Computed values

rMS-RPBEl predicts that TaAuNi2 (I4/mmm, tetragonal) has a volume of 13.7 Å³/atom.
GGA-PBEsol gives Fr2CsScF6 (I4/m, tetragonal) (remark: doubtful) a directionally averaged hole effective mass (harmonic mean) of 3.842 mₑ.
GGA-PBEsol predicts that Si4GeSn3 (Cmm2) (+1.5% biaxial strain in the (001) plane) (remark: without LO-TO splitting) has a maximum zone-center phonon frequency (no LO-TO splitting) of 409 cm⁻¹.
EAM (force field) gives PdCu3 (I4/mmm, tetragonal) (remark: without LO-TO splitting) a maximum zone-center phonon frequency (no LO-TO splitting) of 252 cm⁻¹.
HSE predicts that CoNi2InSb (P3m1, trigonal) (remark: doubtful: it includes the strain energy of another functional's geometry) has a ΔHf of 0.09 eV/atom.
GGA-PBEsol predicts that ordered Mo0.75W0.25Se3 (R-3, rhombohedral) has a S-wave velocity of the polycrystalline material of 3.042 km/s and a θD from the mean sound velocity of 361.3 K.
HISS predicts that MnCo4Ga3 (R-3m, rhombohedral) (-2.4% biaxial strain parallel to (0001)) (remark: doubtful) has an E_strain of 10.29 meV per atom and an average in-plane stress (tensile positive) of -5.538 GPa.
GGA-PBEsol predicts that ZrGaAl2 (Fmmm, orthorhombic) has a calculated band-gap energy of 0.00 eV.
SevenNet-l3i5 (machine-learned potential) predicts that CaCo2SiGe (I4mm, tetragonal) has a lowest optical phonon frequency at Γ (imaginary shown as negative) of 156.4 cm⁻¹.
PET-OMAD-S (machine-learned potential) predicts that ordered Sc0.5In0.5N (Amm2, orthorhombic) has a lowest optical phonon frequency at Γ (imaginary shown as negative) of 120.8 cm⁻¹.
r2SCAN+rVV10 gives FeB (Cmcm, orthorhombic) (+1.2% biaxial strain parallel to (001)) a volume of 8.1 Å³/atom. When unstrained FeB (Pnma) is measured, the volume is 8.23 Å³/atom (300 K, diffraction).
B3LYP gives Lu3NbO7 (Cmcm) a lowest optical phonon frequency at Γ (imaginary shown as negative) of -96.65 cm⁻¹.
PET-OMat-S (machine-learned potential) gives HfGeO4 (Pmn21) a volume of 11.2 Å³/atom. When HfGeO4 (I41/a) is measured, the volume is 10.34 Å³/atom (diffraction).
rev-vdW-DF2 predicts that Ba4BiSbO8 (Cmmm) has a calculated minimum direct energy gap of 2.128 eV.
r²SCAN gives AgZn2InSe4 (I-42m, tetragonal) (-4.5% biaxial strain parallel to (001)) an E_strain of 20.25 meV per atom and an average in-plane stress (tensile positive) of -2.976 GPa.
HSE gives ZrNiGeSi (Pmn21, orthorhombic) a volume of 15.0 Å³/atom.